DFT results

Compound, Space group, Case, Functional, Remark, Result, experimental value
CoBr₂, -, "two-dimensional crystal, +0.8% uniaxial strain along the shortest lattice vector", WC, -, net spin moment 0.98 Bohr magnetons per atom, -
CdZnTe2, R3m, -, DFT-PBE, -, V/N 32.8 A^3/atom, -
body-centered cubic Ru, -, -, DFT (r2SCAN), doubtful: the cell is unstable against strain in DFT, single-crystal elastic constant C11 65.87 GPa; single-crystal elastic constant C12 428.4 GPa; single-crystal elastic constant C44 185.8 GPa, -
Sr2TiNbO6, P4/mmm, -, PW91, -, V/N 13.0 A^3/atom, -
RbZn2AsSe, I-4m2, -, DFT-PBEsol, -, calculated band gap E_g 0.00 eV, -
SnSe₂, -, "two-dimensional crystal, uniaxial strain of +2.4% in the sheet plane, transverse to the shortest primitive vector, no Poisson relaxation", HSE06@PBE, -, calculated smallest direct gap 1.733 eV, -
hexagonal Sc₂InGaO₆, #187, -, DFT-PBE, without LO-TO splitting, maximum zone-center phonon frequency (no LO-TO splitting) 674 cm⁻¹, -
monoclinic In₂PAs, #6, -, DFT-PBEsol, -, density 5.207 g/cm^3; mean NN distance 2.574 Å; a 7.324 Å; length of lattice vector b 4.229 Å; cell length c 10.36 Å; interaxial angle β in the conventional cell 90.02 °, -
rhombohedral Zr₂PtNiSn₂, #160, -, DFT-PBEsol, -, V/N 20.0 A^3/atom, -
Sb2PClI2, Pmc21, -, PBE+D3(BJ), -, "density 5.240 g/cm^3; mean NN distance 2.797 Å; a 4.000 Å; length of lattice vector b 10.39 Å; cell length c 8.595 Å; ⟨d_NN⟩ (P site, 3-fold coordination) 2.607 Å", -
tetragonal CdSnO₂, #99, -, PBE+D3(BJ), -, V/N 17.0 A^3/atom, -
trigonal SnSi₇C₈, #156, -, DFT (r2SCAN), -, V/N 11.0 A^3/atom, -
SnSe, Cmcm, -, rVV10, -, longest Se–neighbour distance in the first coordination sphere 3.071 Å, -
trigonal HfZrCN, #156, -, PET-OMAD-S (machine-learned potential), -, heat of formation -0.89 eV/atom, -
NaCl-type ScAs, -, -, PET-OMAD-S (machine-learned potential), -, polycrystalline longitudinal sound velocity 5.598 km s⁻¹; isotropic aggregate V_S 3.196 km s⁻¹; Debye temperature from elastic wave velocities 390.7 K, -
tetragonal LaMn₂Si₂, #139, +3% biaxial strain parallel to (001), revPBE, -, net spin moment 0.72 Bohr magnetons per atom, "unstrained LaMn2Si2 (ThCr2Si2 type, I4/mmm): saturation moment per atom = 0.616 μB (powder, 4.2 K, at 20 kOe, Faraday method)"
tetragonal InAlP₂, #115, -, DFT (LDA), -, CBM effective mass 0.24 m_0, -
MnO2, P42nm, +0.5% uniaxial strain along [110], DFT-PBE, -, maximum site-projected spin moment 2.213 μ_B; strain energy per atom 0.303 meV per atom; applied uniaxial stress (σ > 0 for tension) 1.962 GPa, unstrained MnO2 (P42/mnm): ordered moment = 2.34 μB (for Mn)
monoclinic Nb₃Ru₃SnGeSi₂, #6, -, PET-OMat-S (machine-learned potential), without LO-TO splitting, maximum zone-center phonon frequency (no LO-TO splitting) 433 cm⁻¹, -
Ag2Nb3S6Te, Amm2, -1.5% biaxial strain in the (001) plane, DFT-PBEsol, -, average DOS within approximately ±0.4 eV of the Fermi level 0.382 states/eV per atom; strain energy per atom 6.647 meV per atom; average in-plane stress (tensile positive) -3.652 GPa, -
hexagonal AuNiO₂, #194, -1.5% [1-100] uniaxial strain, MACE-MPA-0 (machine-learned potential), -, V/N 11.8 A^3/atom, -
zinc-blende GaAs, F-43m, "-4.5% uniaxial strain along [111], other dimensions held", GFN1-xTB (tight binding), -, wavenumber of the lowest-lying optical phonon at the Brillouin zone centre (negative if imaginary) 227.3 cm⁻¹, -
monoclinic HfTi₃O₈, #8, -, DFT-PBE, doubtful, CBM effective mass 2.38 m_0, -
wurtzite HgTe, -, -, DFT-PBEsol, -, V/N 34.8 A^3/atom, HgTe (F-43m): volume = 33.85 Å³/atom (diffraction)
monoclinic MnFeAlAs, #4, +2% [100] uniaxial strain, DFT-PBE, -, net spin moment 0.77 Bohr magnetons per atom, -
zinc-blende InP, F-43m, +1.5% biaxial strain in the (001) plane, PBE+D3(BJ), -, wavenumber of the lowest-lying optical phonon at the Brillouin zone centre (negative if imaginary) 288.7 cm⁻¹, -
trigonal SiGe, #164, -4.5% [0001] uniaxial strain, DFT (r2SCAN), -, wavenumber of the lowest-lying optical phonon at the Brillouin zone centre (negative if imaginary) 58.88 cm⁻¹, -
AlIn₄GaTe₃Se₃, -, "two-dimensional crystal, isotropic in-plane strain of +0.75%", DFT-PBE, doubtful, E_vac − E_VBM 5.42 eV, -
Na6SiSe, P-6m2, -, MACE-MPA-0 (machine-learned potential), -, G_VRH 8.29 GPa; isotropic Young's modulus in the Voigt–Reuss–Hill (VRH) scheme 21.40 GPa; single-crystal elastic constant C11 31.96 GPa; single-crystal elastic constant C12 18.65 GPa; single-crystal elastic constant C13 5.12 GPa; single-crystal elastic constant C33 33.45 GPa, -
cubic NiAg, #221, -, EAM (force field), -, V/N 14.5 A^3/atom, -
wurtzite GaP, P63mc, +4.5% biaxial strain in the (11-20) plane, GFN1-xTB (tight binding), without LO-TO splitting, maximum zone-center phonon frequency (no LO-TO splitting) 289 cm⁻¹, "unstrained GaP (zinc blende, F-43m): highest zone-centre phonon = 367 cm⁻¹ (Raman spectroscopy)"
tetragonal Li₂Ag₂SeTe, #99, -, DFT-PBEsol, without LO-TO splitting, maximum zone-center phonon frequency (no LO-TO splitting) 301 cm⁻¹, -